Simulation summary

formula  space group  case  method  remark  result  experiment
Si  Ia-3  +3% uniaxial strain along [001]  DFT-PBEsol  -  volume per atom 18.3 Å^3/atom  unstrained Si (Ia-3): volume 18.26 Å³/atom (diffraction)
tetragonal Cd₅S₂SeTe₂  I4̄m2, #119  -  hybrid DFT (HSE06)  -  calculated band gap 1.30 eV  -
monoclinic MgBe₂ZnSe₃S  Cm, #8  -  hybrid DFT (HSE06)  doubtful: it includes the strain energy of another functional's geometry  excess enthalpy over a mechanical mixture of P4̄2m MgBe₂ZnSe₄ and P4̄2m MgBe₂ZnS₄ 7.795 meV per atom  -
rhombohedral IrPdO₂  R3̄m, #166  -  DFT (r2SCAN)  doubtful: two programs disagree under PBEsol  volume per atom 12.6 Å^3/atom  -
rhombohedral Sr₂SSe  R3̄m, #166  -  hybrid DFT (HSE06)  -  calculated min. direct gap 3.779 eV  -
orthorhombic Cu₂SiSe₃  Imm2, #44  at a pressure of 2 GPa  optB88-vdW  -  density of states N(E) averaged over approximately EF ± 0.2 eV 0.112 states/eV per atom  -
Ti3C2N  I4/mmm  on the lattice of Zr3C2N  r2SCAN-L  -  density of states N(E) averaged over approximately EF ± 0.2 eV 0.379 states/eV per atom  -
monoclinic Ba₂TcH₇  Cm, #8  -  PBEsol+DMFT  -  max. long-lived d moment (PM state) 0.049 μB; largest instantaneous d-electron local moment 1.437 μB  -
Cd5SSe4  R3m  -  r2SCAN+D3(BJ)-ATM+SOC  -  electron effective mass m* 0.10 m0  -
NbNi2Al  P63/mmc  -  hybrid DFT (HSE06)  -  calculated band gap 0.00 eV  NbNi2Al (Heusler, Fm-3m): band gap 0 eV (a metal, no gap)
rhombohedral LaAuGa₂  R3̄m, #166  -  PET-MAD-S 1.6 (machine-learned potential)  -  Voigt–Reuss–Hill shear modulus 37.57 GPa; E_Hill 97.12 GPa; second-order elastic constant C11 155.9 GPa; second-order elastic constant C12 64.64 GPa; second-order elastic constant C13 44.05 GPa; second-order elastic constant C33 104.8 GPa  -
monoclinic AgMnO₂  C2/m, #12  +2% biaxial strain in (100), no Poisson relaxation  hybrid DFT (HSE06)  not the ground state  lowest zone-center optical phonon frequency (negative if imaginary) 84.93 cm⁻¹  -
zinc-blende BeS  F-43m  -2% biaxial strain in the (110) plane  DFT (r2SCAN)  -  lowest zone-center optical phonon frequency (negative if imaginary) 566.3 cm⁻¹; average lattice thermal conductivity at room temperature 177.5 W/mK; average κL at room temperature (isotopically pure) 194.7 W/mK  -
Cs2CaMgBi2  P-4m2  -  DFT-PBEsol  -  formation energy -0.64 eV per atom  -
tetragonal Li₃BiS₄  I4̄2m, #121  -  DFT-PBEsol  -  Voigt–Reuss–Hill shear modulus 10.77 GPa; E_Hill 28.86 GPa; second-order elastic constant C11 36.83 GPa; second-order elastic constant C12 25.95 GPa; second-order elastic constant C13 26.62 GPa  -
monoclinic B₅P₂AsBi₂  C2, #5  at a pressure of 10 GPa  hybrid DFT (HSE06)  -  calculated min. direct gap 2.112 eV  -
monoclinic GaAlTe₂Se  Cm, #8  -  MACE-MPA-0 (machine-learned potential)  -  volume per atom 30.3 Å^3/atom  -
chalcostibite CuSbS2  Pnma  -2.4% biaxial strain in the (001) plane  DFT (r2SCAN)  -  volume per atom 20.4 Å^3/atom  unstrained CuSbS2 (Pnma): volume 20.69 Å³/atom (diffraction)
cubic Ti₂MoNi  Fm3̄m, #225  -  hybrid DFT (HSE06)  doubtful: it includes the strain energy of another functional's geometry  formation energy -0.25 eV per atom  -
orthorhombic TiMoGe₂Si₂  Amm2, #38  -  rev-vdW-DF2  -  formation energy -0.23 eV per atom  -
monoclinic In₂ZnSnN₄  Pm, #6  -  RPA@r2SCAN  -  formation energy -0.02 eV per atom  -
orthorhombic KCuSe  Cmcm, #63  -  r2SCAN+D3(BJ)-ATM  -  lowest zone-center optical phonon frequency (negative if imaginary) 32.53 cm⁻¹; average high-frequency dielectric constant 3.775; long-wavelength refractive index n∞ averaged over polarisation directions 1.943  -
trigonal RuCoPbO₆  P312, #149  at a pressure of 4 GPa  DFT-PBEsol  doubtful  lowest zone-center optical phonon frequency (negative if imaginary) 65.25 cm⁻¹  -
SrMgC2O6  R-3  +1% biaxial strain in the (0001) plane  DFT-PBEsol  -  volume per atom 11.5 Å^3/atom  -